At the r²SCAN level, monoclinic Ga2ScAl3N4P2 (Cm, no. 8) ((001) in-plane biaxial strain of +1%) shows an atomic volume of 14.6 Å³ per atom. According to PET-OMat-S (machine-learned potential), cubic CaAu4Sn (F-43m, no. 216) has an atomic volume of 21.3 Å³ per atom. According to MACE-MPA-0 (machine-learned potential), tetragonal SrZrN2 (I-42d, no. 122) (at a pressure of 4.5 GPa) has an atomic volume of 16.7 Å³ per atom. According to GGA-PBEsol, monoclinic Be2HgZnTeSe3 (Cm, no. 8) ((001) in-plane biaxial strain of +1.6%) has an atomic volume of 22.8 Å³ per atom. At the r2SCAN+D3(BJ)-ATM level, trigonal Ca6SO2F6 (P-31m, no. 162) shows an atomic volume of 14.7 Å³ per atom. According to PET-OMat-S (machine-learned potential), hexagonal NbS (P-6m2, no. 187) (-0.75% uniaxial deformation along [1-100]) has an atomic volume of 15.8 Å³ per atom. Experimentally, unstrained NbS (P-6m2) has a volume of 15.55 Å³/atom (diffraction). According to OFR2, trigonal Hf2TiW3C2 (P3m1, no. 156) has an atomic volume of 14.7 Å³ per atom. According to HISS, Ni2Cu3 (Immm) (+1% biaxial strain in the (100) plane) has an atomic volume of 12.1 Å³ per atom.